* TiO₂, (001)-oriented film, ~9 Å thick, outermost O replaced by Se: DFT (LDA) electron affinity 5.15 eV
* Al5P4As (I-4), (100) surface, 17.6 Å film: revTPSS electron affinity 4.57 eV
* WSSe, isolated sheet: DFT-PBE (remark: doubtful) electron affinity 4.09 eV
* orthorhombic In₃PAsSb(100) slab (Imm2), d_slab = 4.3 Å: DFT-HSE06 electron affinity 3.34 eV
* orthorhombic GeSe, isolated sheet, 2-layer slab: HSE06@PBE electron affinity 3.35 eV [experiment: GeSe (Pnma): electron affinity = 4.27 eV (ionisation energy less the band gap)]
* orthorhombic SnS(010) slab (Pnma), d_slab = 4.0 Å: DFT-PBEsol electron affinity 3.97 eV [experiment: SnS (Pnma): electron affinity = 3.65 eV (single crystal, 300 K, XPS and IPES)]
* trigonal SnSi₂Ge₃(112̄0) slab (P3m1), H-terminated 8.2 Å slab: DFT-PBEsol electron affinity 3.18 eV
* monoclinic Y₂Sc₃AlN₆(010) slab (C2/m), d_slab = 14.6 Å: rVV10 electron affinity 2.74 eV